First-principles data

DFT-PBEsol run on SnF2 (Fm-3m) finished: V/N = 16 Å3/atom; vs experiment: SnF2 (P212121): volume = 18.11 Å³/atom (diffraction)
r²SCAN+D3(BJ) run on hexagonal GaTe finished: V/N = 30 Å3/atom; vs experiment: GaTe (C2/m): volume = 29.94 Å³/atom (diffraction)